Computed values

formula & symmetry & system & experiment & method & remark & result \\
\hline
IrSi(1 0 0) surface & P2₁/c & 8.4 Å film & IrSi (Pnma): work function 5.08 eV (photoemission in UHV) & optPBE-vdW & - & work function 5.13 eV \\
Li₃BiO₄ & I4̄3m & - & - & r2SCAN & doubtful & hole effective mass (harmonic mean over directions) 2.357 mₑ \\
ZrRuCoGa(1 1 0) surface & F4̄3m & 8.6 Å film & - & PBEsol & - & DOS within ~0.2 eV of EF 0.583 states/eV per atom \\
NiTe & I4/m & - & - & PBEsol+DMFT & - & largest long-lived d-shell local moment in the paramagnetic state 0.092 μ_B; largest equal-time local magnetic moment of any d shell 0.983 μ_B; QP mass enhancement 1.320 \\
BaCuCrAs₂(1 0 0) surface & I4̄m2 & 8.1 Å film & - & LDA & - & DOS within ~0.2 eV of EF 0.492 states/eV per atom; spin polarization near EF 66.08 %; largest local spin magnetic moment μ_spin 2.730 μ_B \\
In₅Ga₃Te₂Se₄S₂ & Pm & - & - & SG4 & doubtful: it includes the strain energy of another functional's geometry & ΔEf -0.40 eV per atom \\
LaCu3S3 & R-3 & N substituting for S, 1 in 12 & - & HSE06 & - & substitutional energy 3.66 eV \\
Ca₃In₄O₉ & R32 & - & - & HSE06 & - & mass density 5.428 g cm⁻³; average nearest-neighbor distance 2.173 Å; lattice parameter a 5.643 Å; c 24.07 Å; average bond length from Ca to its 3 closest atoms 2.301 Å \\
CdHg₃S₃Se & R3m & Al substituting for Hg (next to 1 S and 3 Se), 1 in 12 & - & HSE06 & - & calculated width of the largest electronic gap close to EF 0.621 eV; calculated occupied-unoccupied gap 0.000 eV \\
MgZnCd₂O₄ & Pmmm & - & - & HSE06 & doubtful: it includes the strain energy of another functional's geometry & mixing energy relative to MgCd₃O₄ and MgZn₃O₄ in the Pmmm structure 89.38 meV/atom \\
InP(0 0 1) surface & P4₂/mnm & 18.7 Å film & InP (F-43m): surface energy 0.86 J/m² (single crystal, (110) face, indentation bend fracture) & vdW-DF3-opt2 & doubtful: it includes the strain energy of another functional's geometry & surface energy 0.72 J m⁻² \\
Na₂LaSbTe₂S₂ & P2/m & - & - & PBEsol & - & ΔEf -1.06 eV per atom \\
WMo₄N₅ & P6̄m2 & O substituting for N (site 3 of 3), 1 in 20 & - & PBEsol+U & - & DOS within ~0.4 eV of EF 0.530 states/eV per atom \\
Hf2AlN MAX phase & P63/mmc & (10-10) surface, 13.7 Å film & - & HSEsol & - & calculated E_gap 0.00 eV \\
SiGe₂N₄ & P2₁/m & In substituting for Ge (site 2 of 2), 1 in 8 & - & PBEsol & doubtful: the moment doesn't fit the electron count, so bands are partly filled on this k-mesh & M_tot per cell 0.851 μ_B; largest local spin magnetic moment μ_spin 0.161 μ_B \\
Hf₃Ru₄Al & R3̄m & neutral Al-on-Hf antisite defect (14-fold site), 32-atom cell & - & rMS-RPBEl & - & DOS within ~0.4 eV of EF 0.452 states/eV per atom \\
CaLaSe₂ & I4₁/amd & - & - & PBEsol & - & ΔEf -2.00 eV per atom \\
Al₂Se₅ & C2/m & free-standing 2D crystal, 1 layer & - & PET-OMAD-S+D3(BJ) (machine-learned potential) & - & ΔEf -0.42 eV per atom \\
LaIr2PdAl4 & R-3m & (10-10) surface, 6.1 Å film & - & r2SCAN & - & surface energy 1.63 J m⁻² \\
HfTiPd₄Al₂ & P6̄m2 & - & - & vdW-DF3-opt1 & doubtful: it includes the strain energy of another functional's geometry & ΔEf -0.76 eV per atom \\
MgInBr3 & Pnma & (001) surface, 7.6 Å film & - & LDA & - & VBM depth below vacuum 6.50 eV \\
Li₃TaO₄(0 1 0) surface & C2/m & 6.1 Å film & - & HSE06 & - & VBM depth below vacuum 7.86 eV \\
Zr6RhSn & Pm-3 & Au substituting for Rh, 1 in 4 & - & TM & doubtful: it includes the strain energy of another functional's geometry & substitutional energy -0.34 eV \\
Sn₂Ge₅Si & Pm & As substituting for Sn (next to 2 Ge and 2 Si), 12.5% As & - & PBEsol & - & DOS within ~0.4 eV of EF 0.193 states/eV per atom \\